| crystal | space group | functional | cell volume per atom [Å³/atom] | measured |
|---|---|---|---|---|
| Sc3Rh2Sn | P4/mmm | SevenNet-0 (machine-learned potential) | 19 | - |
| CsSrSbBr6 | P312 | DFT-PBEsol | 43 | - |
| ScBiO3 | Pnma | SevenNet-l3i5 (machine-learned potential) | 13 | ScBiO3 (C2): volume 13.73 Å³/atom (diffraction) |
| CuAl2-type diiron boride | - | PET-OMat-S (machine-learned potential) | 9 | volume 9.24 Å³/atom (diffraction) |
| WSe3O12 | R-3 | DFT-r2SCAN | 10 | - |
| RbBS3 | P2_1/c | MACE-MPA-0+D3(BJ) (machine-learned potential) | 23 | volume 23.33 Å³/atom (diffraction) |
| Sr2Au2Sb | P4/mbm | PET-MAD-S 1.6 (machine-learned potential) | 28 | - |
| Rb4In4Po3Te | Cm | DFT-PBEsol | 40 | - |
| A-type Y2O3 | P-3m1 | r2SCAN+D3(BJ) | 13 | Y2O3 (Ia-3): volume 14.91 Å³/atom (diffraction) |
| K2CdCl2Br2 | I4/mmm | MS1 | 33 | - |
| Mg4Rh8AlSi3 | Pm-3m | DFT-PBEsol | 13 | - |
| Ta5VMo4 | P4/mmm | MACE-MPA-0 (machine-learned potential) | 17 | - |